{"formula": "Bi2Ni", "sg": "C2/m", "case": "-1.6% equibiaxial strain in (001)", "xc": "GGA-PBEsol", "average DOS within approximately ±0.2 eV of the Fermi level [states/eV per atom]": 0.485}
{"formula": "Bi2Sc3V3", "sg": "Amm2", "case": "external pressure of 0.5 GPa", "xc": "GGA-PBE", "remark": "doubtful", "volume [Å3/atom]": 19.9}
{"formula": "tetragonal rutile O2V", "xc": "GGA-PBE", "volume [Å3/atom]": 10.0, "measured": "volume = 9.77 Å³/atom (diffraction)"}
{"formula": "PtSb3Sc5", "sg": "P63/mcm", "xc": "MACE-MPA-0 (machine-learned potential)", "volume [Å3/atom]": 21.7}
{"formula": "N2W", "sg": "P-6m2", "case": "uniaxial [1-100] strain of +2%, laterally clamped", "xc": "GGA-PBEsol", "minimum optical phonon frequency ω_min at the Γ point (imaginary modes negative) [cm-1]": 545.4, "mean high-frequency relative permittivity": 13.83, "n_∞ (orientational average)": 3.719}
{"formula": "Ag2O3Si", "sg": "Cmcm", "xc": "GGA-PBE", "calculated smallest valence-to-conduction band gap at the same k-point [eV]": 1.027}
{"formula": "Mn2NNi2", "sg": "Cmmm", "case": "external pressure of 12 GPa", "xc": "GGA-PBE", "net spin moment [μB per atom]": 1.18}
{"formula": "N2NbTi", "sg": "P-6m2", "case": "in the unit cell of HfTiN2", "xc": "rSCAN", "calculated energy gap [eV]": 0.00}
{"formula": "S7SeZr4", "sg": "R3m", "xc": "GGA-PBE", "compression modulus [GPa]": 39}
{"formula": "C2Ge5Si", "sg": "R3m", "case": "+2% equibiaxial strain in (0001)", "xc": "AM05", "volume [Å3/atom]": 17.6}
{"formula": "Ce3Ga", "sg": "Pm-3m", "case": "external pressure of 2 GPa", "xc": "MACE-MPA-0 (machine-learned potential)", "remark": "without LO-TO splitting", "maximum zone-center phonon frequency (no LO-TO splitting) [cm-1]": 118}
{"formula": "stannite Cu2S4SnZn", "case": "+1.5% [001] uniaxial strain", "xc": "MACE-MPA-0 (machine-learned potential)", "E(ε) − E(0) [meV atom⁻¹]": 0.561, "uniaxial normal stress (compression negative) [GPa]": 0.600}
{"formula": "6H-SiC", "sg": "P63mc", "case": "started as P63mc (form 2)", "xc": "PET-OMat-S (machine-learned potential)", "E_f [eV per atom]": -0.26, "measured": "formation enthalpy = -65.2 kJ/mol (6H, 298 K)"}
{"formula": "SSeZn2", "sg": "P3m1", "case": "-0.75% [0001] uniaxial strain", "xc": "GGA-PBEsol", "calculated energy gap [eV]": 1.50}
{"formula": "InTe", "sg": "P-6m2", "xc": "DFT-LDA", "calculated smallest valence-to-conduction band gap at the same k-point [eV]": 0.176, "measured": "InTe (tetragonal TlSe-type, I4/mcm): band gap = 0.4 eV (77 K, scanning tunnelling spectroscopy)"}
{"formula": "CaH2O2", "sg": "P-3m1", "case": "+4.5% biaxial strain in (0001), no Poisson relaxation", "xc": "HSE", "calculated energy gap [eV]": 5.50}
{"formula": "Hg2Se3TeZn2", "sg": "Pm", "xc": "GGA-PBEsol", "volume [Å3/atom]": 26.9}
{"formula": "C2NbTa", "sg": "P-6m2", "case": "-2.4% biaxial strain in (0001), no Poisson relaxation", "xc": "r2SCAN+SOC", "average DOS within approximately ±0.2 eV of the Fermi level [states/eV per atom]": 0.731, "average v_F [10⁵ m/s]": 3.652, "E(ε) − E(0) [meV atom⁻¹]": 30.03, "avg. in-plane stress (+ = tension) [GPa]": -18.25}
{"formula": "Fe3Mo3Sn6Zr", "sg": "Cmm2", "xc": "AM05", "remark": "doubtful: it includes the strain energy of another functional's geometry", "E_f [eV per atom]": -0.07}
{"formula": "Bi4Co3Er3", "sg": "I-43d", "xc": "GGA-PBE", "volume [Å3/atom]": 22.6}
{"formula": "ilmenite NaNbO3", "xc": "r²SCAN", "calculated smallest valence-to-conduction band gap at the same k-point [eV]": 4.618, "measured": "NaNbO3 (Pbcm): smallest direct gap = 4.45 eV (295 K, spectroscopic ellipsometry)"}
{"formula": "CdHgTe2", "sg": "P3m1", "case": "P3m1 site ordering, fraction of unlike pairs = 25%", "xc": "PET-MAD-S 1.6 (machine-learned potential)", "E_f [eV per atom]": -0.39}
{"formula": "Ga2Y", "sg": "P6/mmm", "xc": "GGA-PBEsol", "volume [Å3/atom]": 20.2, "measured": "volume = 21.10 Å³/atom (diffraction)"}
{"formula": "half-Heusler BiLuPt", "xc": "RPBE", "E_f [eV per atom]": -0.94}
{"formula": "Re3S5Se", "case": "sheet", "xc": "GGA-PBEsol", "remark": "doubtful", "vacuum work function [eV]": 4.22}
{"formula": "CLaLuO", "sg": "R3m", "case": "+3% [0001] uniaxial strain", "xc": "r²SCAN", "calculated energy gap [eV]": 0.53}
{"formula": "C2SiTi", "sg": "P3m1", "case": "P3m1 site ordering, fraction of unlike pairs = 38%", "xc": "GGA-PBE", "hole effective mass m_h* harmonically averaged over directions [m0]": 1.820}
{"formula": "C5Ta3Ti2", "sg": "C2/m", "xc": "r²SCAN", "minimum first-shell coordination distance d_min of Ta [angstrom]": 2.191, "first-shell Ta bond distance (max.) [angstrom]": 2.240}
{"formula": "Si2TiZr", "sg": "Pmc21", "case": "uniaxial [001] strain of +1%, laterally clamped", "xc": "GGA-PBEsol", "⟨d_NN⟩ [angstrom]": 2.534, "minimum first-shell coordination distance d_min of Si [angstrom]": 2.424, "first-shell Si bond distance (max.) [angstrom]": 2.870}
{"formula": "SrMg", "sg": "Pm-3m", "case": "on the lattice of SrHg", "xc": "SevenNet-l3i5 (machine-learned potential)", "shear modulus (VRH average) [GPa]": 10.49, "Young's modulus E in the Hill approximation [GPa]": 28.33, "elastic stiffness constant C11 [GPa]": 37.94, "elastic stiffness constant C12 [GPa]": 28.38, "elastic stiffness constant C44 [GPa]": 17.63, "Poisson's ratio ν_H in the Hill approximation": 0.350}
{"formula": "ilmenite NaO3Sb", "xc": "GGA-PBEsol", "remark": "without LO-TO splitting", "maximum zone-center phonon frequency (no LO-TO splitting) [cm-1]": 642}
{"formula": "Fe4Ni", "sg": "C2/m", "xc": "r²SCAN", "Fermi-level density of states [states/eV per atom]": 0.910, "spin polarization ratio near the Fermi energy [%]": -70.63, "largest single-site spin moment (m_max) [μB]": 2.878}